First-principles data

In2NSb (space group P-4m2) / optB88-vdW / computed band gap 0.00 eV
monoclinic Zn₆SSe₅ (space group Cm, no. 8) / PBEsol / hole effective mass (harmonic mean over directions) 0.302 m_e
CdCl₂, isolated sheet, two layers, parallel, Cl over Cl / HSE06@PBE / IP 8.91 eV
MoS₂, isolated sheet, two layers, turned 180°, S over a hollow / LDA / EA 4.22 eV
trigonal ordered Mg₀.₂₅Cd₀.₂₅Zn₀.₅S (space group P3m1, no. 156), 1 + 1 superlattice / PBE / hole effective mass (harmonic mean over directions) 0.545 m_e
GaSe, isolated sheet / PBE+D3(BJ) / E_f -0.50 eV/atom
monoclinic Cd₄AsPCl₂ (space group Pm, no. 6), 1 + 1 superlattice / PBEsol / volume 27.9 A^3/atom
triclinic ordered In₀.₂₅Ga₀.₂₅Al₀.₅As₀.₇₅Sb₀.₂₅ (space group P1, no. 1), 1 + 1 superlattice / PBEsol / hole effective mass (harmonic mean over directions) 0.117 m_e
orthorhombic ordered NaTa₀.₅Nb₀.₅O₃ (space group Pmm2, no. 25), 2 + 2 superlattice / PBEsol / E_f -2.61 eV/atom
Ga2NAs (space group P3m1) / LDA / E_f -0.26 eV/atom
MnP-type PdGe / PBEsol / volume 15.8 A^3/atom [experiment: volume 15.75 Å³/atom (diffraction)]
TaNbRe2 (space group C2/m) / LAK / volume 16.7 A^3/atom